First-principles data

Calculations on 3R-tantalum carbosulfide with r²SCAN+rVV10 yield an average volume per atom of 15.8 Å3/atom. Calculations on Na2 O10 Te2 U1 (C2/m) with r2SCAN yield an average volume per atom of 13.9 Å3/atom. Calculations on ScAlSn (Cmcm) with r2SCAN yield an average volume per atom of 20.8 Å3/atom. With r2SCAN, we obtain for SrCuN (#131) an average volume per atom of 17.3 Å3/atom. When SrCuN (Pnma) is measured, the volume is 17.92 Å³/atom (diffraction). Calculations on lithium borofluoride (#121) with r2SCAN yield an average volume per atom of 10.3 Å3/atom. When LiBF4 (P3121) is measured, the volume is 12.67 Å³/atom (200 K, diffraction). Calculations on K$_2$SiH$_2$F$_4$ (#44) with r²SCAN+rVV10 yield an average volume per atom of 13.6 Å3/atom. Calculations on LaRhSe (#216) with r²SCAN+rVV10 yield an average volume per atom of 22.8 Å3/atom. Calculations on Ca3(SeO3)2Cl2 (C2/m) with r2SCAN yield an average volume per atom of 18.4 Å3/atom.